GGA-PBEsol run on ordered GaP0.5As0.5 (Cm), +1% biaxial strain in the (010) plane finished: volume = 21.6 Å³/atom
r2SCAN+D3(BJ) run on HfTiVS6 (P312) finished: formation energy = -1.47 eV/atom
GGA-PBEsol run on NbNaO3 (Pm-3m), at 8 GPa finished: calculated smallest direct gap = 2.442 eV; vs experimental value: NbNaO3 (Pbcm) at ambient pressure: smallest direct gap = 4.45 eV (295 K, spectroscopic ellipsometry)
DFT-LDA run on Ni3Co3WTa (Amm2) (remark: doubtful: it includes the strain energy of another functional's geometry) finished: formation energy = -0.28 eV/atom